Simulation summary

At the DFT (r2SCAN) level, Al2YLaO6 [No. 123] (remark: doubtful: it includes the strain energy of another functional's geometry) shows an energy of mixing from LaAlO3 and YAlO3 in the Pm-3m structure of 5.333 meV/atom. At the DFT (r2SCAN) level, a neutral O vacancy (Vac_O) (next to 1 Mn and 3 V) in V3MnLi2O8 [No. 146] (28 atoms per supercell) shows a net spin moment of the cell of 16 μB and a largest spin moment on one atom of 4.345 μB. According to HSE06@PBE, a free-standing 2D crystal of AuHO2 [No. 31] (number of layers: 5) has a computed band gap of 2.6 eV. At the PET-OMAD-S (machine-learned potential) level, ordered PdSi0.25Ge0.75 [No. 107] shows a volume of 15 Å³/atom. According to DFT-PBEsol, Pb6TeSe2S3 [C2/m] has a mean distance from Te to its 6 nearest neighbours of 3.154 Å and a mean distance from Se to its 6 nearest neighbours of 3.063 Å. At the HSEsol level, the Zn3S2Se(11-20) surface [No. 156] (7.7 Å thick film) shows a computed smallest direct gap of 3.383 eV. According to DFT-PBEsol, a neutral Ti vacancy in Ti2CN [R-3m] (28-atom cell, from the pure elements) has a defect formation energy of 6.1 eV. According to SCAN, the ordered Hf0.5Zr0.5C(110) surface [No. 123] (9.4 Å thick film) (remark: doubtful: it includes the strain energy of another functional's geometry) has a surface energy of 1.9 J/m2. According to PBE0@PBE, S substituting for N in LiH2N [C2] (1 in 8) has a computed gap between filled and empty levels of 2.681 eV, a net spin moment of the cell of 1 μB and a largest spin moment on one atom of 0.168 μB. At the DFT (LDA) level, a B-on-C substitution (BC) (site 1 of 3) in AlRuNb4C2 [No. 164] (8.33% B substitution) shows a density of states within about 0.4 eV of the Fermi level of 0.487 states/eV per atom. At the DFT-PBE level, the ZrHfCN(11-20) surface [No. 156] (6.4 Å thick film) shows a density of states within about 0.2 eV of the Fermi level of 0.518 states/eV per atom. At the DFT (r2SCAN) level, a Ga-on-B substitution (GaB) in Th3B2C3 [No. 10] (1 out of 8) shows a density of states within about 0.4 eV of the Fermi level of 0.346 states/eV per atom. At the PW91 level, Bi substituting for Se (site 3 of 4) in In3GaSe4 [P3m1] (1 in 16) (remark: doubtful: the moment doesn't fit the electron count, so bands are partly filled on this k-mesh) shows a net spin moment of the cell of 0.555 μB and a largest spin moment on one atom of 0.122 μB. According to optB88-vdW, a sheet of Bi5SbSe9 has an ionization energy of 6.0 eV. According to SevenNet-l3i5 (machine-learned potential), a Cu-on-Zn substitution (CuZn) in zinc gallate spinel (1 out of 4) has a substitution energy of 2.7 eV. At the DFT (LDA) level, the oP10-iron tetraboride(010) surface (5.3 Å thick film) (remark: doubtful) shows a surface energy of 4.3 J/m2. At the DFT (r2SCAN) level, a neutral In vacancy (VIn) (site 1 of 2) in GaIn2Sb3 [No. 156] (24 atoms per supercell) shows a mean outward shift of the defect site's first shell of neighbours of -0.324 Å and a largest shift of a host atom of 0.355 Å. At the vdW-DF-cx level, Al substituting for Sn in SnSiO4 [Cmmm] (under +1% of biaxial strain in the (001) plane ({001} on the underlying tetragonal axes), 1 in 4) shows a computed widest gap near the Fermi level of 2.333 eV and a computed gap between filled and empty levels of 0.000 eV. At the DFT-PBEsol level, the Sn3Cu2Au(110) surface [No. 12] (8.2 Å thick film) shows a work function of 4.4 eV. According to DFT (LDA), the wurtzite zinc oxide(10-10) surface [No. 186] (11.4 Å thick film) has an ionization energy of 6.1 eV. Measurements on it find an ionisation energy of 7.82 eV ((10-10) face). According to PBE+D3(BJ), a free-standing 2D crystal of indium(III) bromide (InBr3) [No. 12] (1-layer) has a mean electron mass of 0.60 m_e. At the hybrid DFT (HSE06) level, the wurtzite aluminum phosphide(10-10) surface [No. 186] (6.7 Å thick film) shows a computed band gap of 2.6 eV. In experiments on bulk AlP (F-43m), the band gap is 2.43 eV. According to DFT (r2SCAN), a Ge-on-Si substitution (GeSi) (site 1 of 2) in PdPtSi2 [No. 11] (12.5% Ge substitution) has a density of states within about 0.4 eV of the Fermi level of 0.244 states/eV per atom. According to DFT (r2SCAN), the zinc-blende mercury selenide(110) surface [No. 216] (8.7 Å thick film) has a surface energy of 0.2 J/m2.